Formula  Space group  Case  Functional  Remark  Result  measured
tetragonal Li5PTe  P4/mmm, no. 123  -  MS0  doubtful  hole conductivity effective mass (directional harmonic mean) 0.613 m_0  -
orthorhombic ScAl2N3  Imm2, no. 44  -  DFT (PBEsol)  -  vt (polycrystal) 4.659 km/s; Debye temperature from elastic constants 685.4 K  -
orthorhombic Cs2AuAs  Cmcm, no. 63  at 2 gigapascals  r2SCAN meta-GGA  doubtful  direction-averaged optical dielectric constant 6.805; n∞ (orientational average) 2.609  -
In4NP3  P3m1  -  PET-MAD-S 1.6 (machine-learned potential)  -  average volume per atom 23.0 A^3/atom  -
tetragonal ordered CsNaSe0.5Te0.5  P4mm, no. 99  -  DFT (PBEsol)  -  average volume per atom 35.8 A^3/atom  -
cubic Mn3Rh  Pm-3m, no. 221  -  PET-OMat-S (machine-learned potential)  -  heat of formation -0.11 eV per atom  -
tetragonal SrCoSi6  P4/mmm, no. 123  -  PET-OMat-S (machine-learned potential)  -  B0 89 GPa  -
monoclinic Pb3SnS4  C2/m, no. 12  +1.5% (001) biaxial strain, out-of-plane dimension fixed  HSE03  -  calculated bandgap 0.47 eV  -
tetragonal Sr2GeO4  I4/mmm, no. 139  +2% (001) biaxial strain  PBEsol+D3(BJ)-ATM  -  low-frequency dielectric constant 19.9  -
monoclinic ordered InSe0.5S0.5  P2/m, no. 10  -  optB88-vdW  doubtful: it includes the strain energy of another functional's geometry  heat of formation -0.56 eV per atom  -
cubic ordered Sr0.75Ba0.25S  Pm-3m, no. 221  -  DFT (PBEsol)  -  second-order elastic constant C44 23.39 GPa; Poisson's ratio (Voigt–Reuss–Hill average) 0.244; isotropic aggregate VP 4.885 km/s; vt (polycrystal) 2.844 km/s; Debye temperature from elastic constants 309.2 K  -
In7Sb2  P-31m  -  MS-PBEl  -  average volume per atom 26.5 A^3/atom  -
rhombohedral NiO  R-3m, no. 166  -1.5% [11-20] uniaxial strain  WC+U  -  total magnetic moment per atom 0.00 Bohr magnetons per atom  -
monoclinic SiSSe  C2/m, no. 12  -4.5% (001) biaxial strain  rVV10  -  strain energy 26.64 meV per atom; average in-plane stress (σxx + σyy)/2 (tensile > 0) -3.976 GPa  -
NaLiZnGeSe4  Pc  -  r2SCAN meta-GGA  -  average volume per atom 25.6 A^3/atom  -
monoclinic CaPbCdO2ICl  Cm, no. 8  -  RS-DDH  -  calculated minimum direct band gap 4.714 eV  -
rhombohedral AlBN2  R3m, no. 160  at 3 gigapascals  HSE06 hybrid DFT  -  calculated bandgap 4.20 eV  -
cubic MgHfPtZn  F-43m, no. 216  +1.5% (001) biaxial strain  r2SCAN meta-GGA  -  theoretical density 11.29 g/cm3; average nearest-neighbor distance 2.808 Å; minimum first-shell coordination distance d_min of Hf 2.808 Å; maximum distance from Hf to its first-shell neighbors 2.808 Å; strain along the (001) plane normal -2.032 %  -
orthorhombic GaAlTe2Se  Cmc21, no. 36  -  vdW-DF2  -  heat of formation -0.45 eV per atom  -
monoclinic BaSrTiS4  P21/m, no. 11  -  SCAN+rVV10  -  calculated bandgap 2.57 eV  -
rhombohedral ordered HgS0.4Se0.4Te0.2  R3m, no. 160  -  HSE06 hybrid DFT  -  average volume per atom 29.2 A^3/atom  -
tetragonal Cd3SnTe4  I-42m, no. 121  -  PET-OMAD-S (machine-learned potential)  doubtful: the cell is unstable against strain in DFT  second-order elastic constant C11 42.41 GPa; second-order elastic constant C12 35.52 GPa; second-order elastic constant C13 33.82 GPa; second-order elastic constant C33 41.10 GPa; second-order elastic constant C44 -29.06 GPa  -
CsLiTeO4  F-43m  -  AM05  -  Poisson's ratio (Voigt–Reuss–Hill average) 0.340; isotropic aggregate VP 3.545 km/s; vt (polycrystal) 1.744 km/s; Debye temperature from elastic constants 205.8 K  -
rhombohedral RaGa2H6  R3m, no. 160  -  r2SCAN meta-GGA  -  calculated bandgap 3.10 eV  -
trigonal GaAl5Sb6  P3m1, no. 156  -  PET-OMat-S+D3(BJ) (machine-learned potential)  -  average volume per atom 29.1 A^3/atom  -
CsRbLi2S2  P4mm  -  GW (G0W0@HSE06)  -  calculated bandgap 4.70 eV  -
PtPdIn  C2/m  -  PET-OMAD-S (machine-learned potential)  -  heat of formation -0.47 eV per atom  -
cubic Ni4N  -  -2.4% (001) biaxial strain  r2SCAN meta-GGA  -  DOS within ~0.2 eV of EF 1.355 states/eV per atom; spin polarization near the Fermi level -62.31 %; maximum local spin moment 0.771 μB; strain energy 17.17 meV per atom; average in-plane stress (σxx + σyy)/2 (tensile > 0) -11.98 GPa  -
monoclinic Ag2Cu3  C2/m, no. 12  -  EAM (force field)  -  average volume per atom 14.4 A^3/atom  -
cubic Li2PdAl  F-43m, no. 216  -  PET-OMAD-S (machine-learned potential)  -  average volume per atom 13.7 A^3/atom  volume = 13.72 Å³/atom (diffraction)
cubic MnTiF6  Fm-3m, no. 225  under uniaxial strain of +2% in the [111] direction, other dimensions fixed  DFT (PBEsol)  -  total magnetic moment per atom 0.62 Bohr magnetons per atom  -
orthorhombic Ca2Rh3  Immm, no. 71  -  HSE12s  -  DOS within ~0.2 eV of EF 0.317 states/eV per atom; spin polarization near the Fermi level -29.66 %; maximum local spin moment 0.810 μB  -